Calculated properties

r2SCAN gives NaRh2O4H in P-3m1 a volume of 9.9 Å³ per atom.
PBEsol predicts that tetragonal Zr8MoTc in No. 83 has a rise of pressure for each kelvin at fixed volume and 300 K by PBEsol of 2.28 MPa/K and an absolute value of the mean linear thermal expansion at 300 K by PBEsol of 7.0 10⁻⁶/K.
a calculation of effective masses (r2SCAN on HSE06+D3's structure, without spin-orbit coupling) predicts that orthorhombic LiCaAs in No. 62 has a hole mass in the lightest direction of 0.19 mₑ, a hole mass in the heaviest direction of 0.80 mₑ, a holes' distance to the next band at their edge of 0.18 eV, an electrons' least distance to the next band, among the states near their edge of 0.00 eV, a holes' least distance to the next band, among the states near their edge of 0.12 eV and a mean mass of the heavier carrier in r2SCAN of 0.52 mₑ.
r2SCAN+rVV10 gives monoclinic Rb2BeTiO4 in No. 8 a volume of 14.9 Å³ per atom.
HSE06 predicts that orthorhombic Cu2GeS3 in No. 20 has a calculated band gap of 1.44 eV. In experiments on Cu2GeS3 (Cc), the band gap is 1.59 eV (exciton photoluminescence).
r2SCAN gives LiDyPb2 in P4/mmm (remark: 4f levels left out) a calculated band gap of 0.00 eV.
r2SCAN+rVV10 predicts that SrSnSe2 in Pmn21 has a formation energy of -1.38 eV per atom.
r2SCAN+rVV10 predicts that orthorhombic NiNbTe2 in No. 53 has a volume of 22.8 Å³ per atom.
r2SCAN predicts that RbCl3 in I4/mcm has a magnetic moment of 0.00 μB per atom.
r2SCAN predicts that trigonal Nb3C2S2 in No. 164 has a volume of 14.8 Å³ per atom.
r2SCAN+U gives rhombohedral MgMn2F6 in No. 146 a formation energy of -3.18 eV per atom.
PBE predicts that KTe in P63/mmc has a formation energy of -0.85 eV per atom.
PBEsol predicts that orthorhombic NaSrPt in No. 62 (wavelength: 633, thickness: 10) has a mean absorption of a small sphere in water from 400 to 700 nm of 22.7 μm² per μm³, a mean absorption of a small sphere in water from 700 to 1350 nm of 10.9 μm² per μm³ and a mean ε2 of the transitions between bands from 800 to 2500 nm of 21.4.
PBEsol predicts that trigonal Sc3N2S in No. 164 has a resistivity at 300 K of a square wire 8 nm wide of 25.0 μΩ cm.
r2SCAN gives trigonal BaMg2Sb2 in No. 164 a density of 4.38 g/cm³, an energy above competing phases of -112 meV/atom and a cohesive energy of 3.08 eV/atom. Experimentally, it has a density of 4.47 g/cm³ (Al2CaSi2 type, X-ray density).
r2SCAN gives hexagonal LiNbB4 in No. 191 a volume of 9.3 Å³ per atom.